Simulation summary

[PET-MAD-S 1.6 (machine-learned potential)] ScNa₃F₂I₄ in I4/mmm (remark: without LO-TO splitting): top optical phonon = 552 cm-1
[PET-OMat-S (machine-learned potential)] PtCo2Si3 in P4/mmm (remark: without LO-TO splitting): top optical phonon = 331 cm-1
[GFN1-xTB (tight binding)] Co3PtSi4 in R3 (remark: without LO-TO splitting): top optical phonon = 391 cm-1
[GGA-PBE] WZ indium(III) arsenide (remark: without LO-TO splitting): top optical phonon = 202 cm-1; vs experimental value: InAs (P63mc): highest zone-centre phonon = 217.2 cm⁻¹ (nanostructure, 78 K, Raman scattering)
[optB88-vdW] NbLi₃S₄ in P4̄3m, +1.5% biaxial strain in the (001) plane (remark: without LO-TO splitting): top optical phonon = 480 cm-1
[PBE+D3] zinc blende cadmium(II) telluride (remark: without LO-TO splitting): top optical phonon = 145 cm-1; vs experimental value: highest zone-centre phonon = 141 cm⁻¹ (Raman scattering)
[LDA] anatase titania, -1% uniaxial strain along [001] (remark: without LO-TO splitting): top optical phonon = 638 cm-1; vs experimental value: unstrained TiO2 (anatase, I41/amd): highest zone-centre phonon = 639 cm⁻¹ (powder, Raman)
[AM05+U] CuO in P42/mmc (remark: without LO-TO splitting): top optical phonon = 520 cm-1; vs experimental value: CuO (monoclinic tenorite, C2/c): highest zone-centre phonon = 633.5 cm⁻¹ (powder, in situ Raman)